First-principles data

GaBP2 [P3m1]; SevenNet-l3i5 (machine-learned potential); formation energy -0.17 eV/atom
ScHf2TaC4 [P2/m]; r²SCAN; formation energy -1.01 eV/atom
NiAgPd2In2 [P3m1]; rMS-RPBEl; formation energy -0.30 eV/atom
Y2Sc2BiSe3 [Cmmm]; PET-MAD-S 1.6 (machine-learned potential); formation energy -1.65 eV/atom
MgMnF6 [P312]; AM05; formation energy -2.89 eV/atom
ZrTiSiGe [Pmmm]; MACE-MPA-0 (machine-learned potential); formation energy -0.51 eV/atom
FeCo2Ga [Fm-3m]; RPA@PBEsol (remark: doubtful: it includes the strain energy of another functional's geometry); formation energy -0.25 eV/atom; vs expt.: formation enthalpy -103.2 kJ/mol (powder, 298 K, high-temperature direct synthesis calorimetry)
ZnAl2O4 [P-42m]; PBEsol+D3 (remark: doubtful: it includes the strain energy of another functional's geometry); formation energy -2.48 eV/atom; vs expt.: ZnAl2O4 (cubic, Fd-3m): formation enthalpy -2071.1 kJ/mol (298 K)
Cd3Be2Se4Te [R3m]; LDA (remark: doubtful: it includes the strain energy of another functional's geometry); formation energy -0.44 eV/atom
TlF [P6_3/mmc]; HSE (remark: doubtful: it includes the strain energy of another functional's geometry); formation energy -1.68 eV/atom; vs expt.: TlF (Pbcm): formation enthalpy -324.7 kJ/mol (298 K)
Na3LaAs2 [P-3m1]; LDA; formation energy -0.75 eV/atom
BaCaHf2O6 [P4/mmm]; GGA-PBEsol; formation energy -3.43 eV/atom
Ge2Cd2SeTe3 [P3m1]; LDA (remark: doubtful: it includes the strain energy of another functional's geometry); formation energy 0.00 eV/atom
Mn4FeIr3 [I4/mmm]; SevenNet-0 (machine-learned potential); formation energy -0.13 eV/atom
RhGa2 [P4/mmm]; RPA@PBEsol (remark: doubtful: it includes the strain energy of another functional's geometry); formation energy -0.46 eV/atom
C3H3BrN2O3 [P2_1/m]; SCAN+rVV10 (remark: doubtful: it includes the strain energy of another functional's geometry); formation energy -0.13 eV/atom
SrPdPt2O6 [Cmmm]; MACE-MPA-0 (machine-learned potential); formation energy -1.19 eV/atom
SrSc2HfO6 [P4/mmm]; GGA-PBEsol; formation energy -2.93 eV/atom
Mg4Hf4Cu3AgAu4 [P-43m]; rMS-RPBEl (remark: doubtful: it includes the strain energy of another functional's geometry); formation energy -0.41 eV/atom
Hg2CdSeTe2 [P3m1]; HSE (remark: doubtful: it includes the strain energy of another functional's geometry); formation energy -0.41 eV/atom
TiSn4S10 [P-3m1]; rev-vdW-DF2; formation energy -0.68 eV/atom
Ga2O6BrCl [R3m]; GGA-PBEsol; formation energy -0.18 eV/atom
C5Br8F4N2O [C2/c]; r²SCAN+rVV10; formation energy -0.02 eV/atom
Ag2AuAl [P4/mmm]; GGA-PBEsol; formation energy -0.09 eV/atom